CaMoO4 (I41/a): theory against experiment

C12. Calculations give 80.99 GPa with DFT (LDA) and 65.1 GPa with PET-OMat-S+D3(BJ) (machine-learned potential). In the lab it is 64.8 GPa (single crystal, 293 K) and 65 GPa (powellite, single crystal, 298 K).

Formation energy. Calculations give -2.756 eV/atom with DFT-r2SCAN and -2.853 eV/atom with DFT (LDA). Experiment gives -1546 kJ/mol, or -2.671 eV/atom (formation enthalpy, 298 K, Kubaschewski's thermochemical tables), -1541.4 kJ/mol, or -2.6626 eV/atom (formation enthalpy, single crystal, 298 K), -1544.6 kJ/mol, or -2.6681 eV/atom (formation enthalpy, 298 K) and -1546 kJ/mol, or -2.6705 eV/atom (formation enthalpy, tetragonal, 298 K).

C13. Calculations give 48.75 GPa with PET-OMat-S+D3(BJ) (machine-learned potential) and 55.85 GPa with DFT (LDA). In the lab it is 44.8 GPa (single crystal, 293 K).

Volume. Calculations give 12.76 Å³/atom with PET-OMAD-S (machine-learned potential), 13.44 Å³/atom with PET-OMat-S (machine-learned potential), 12.95 Å³/atom with DFT-r2SCAN, 13.03 Å³/atom with PET-OMat-S+D3(BJ) (machine-learned potential) and 12.15 Å³/atom with DFT (LDA). In the lab it is 12.98 Å³/atom (diffraction).

Bulk modulus. Calculations give 95.01 GPa with DFT (LDA) and 80 GPa with PET-OMat-S+D3(BJ) (machine-learned potential). In the lab it is 83 GPa, 82 GPa (high-pressure X-ray diffraction), 80.17 GPa (tetragonal, single crystal, 298 K, Hill average of single-crystal constants, adiabatic, ultrasonic pulse) and 81 GPa (powellite, single crystal, 298 K, adiabatic).

Density. Calculations give 4.555 g/cm³ with DFT (LDA). In the lab it is 4.255 g/cm³ (single crystal, 298 K), 4.28 g/cm³ (scheelite), 4.35 g/cm³ (tetragonal, 298 K) and 4.23 g/cm³ (powellite).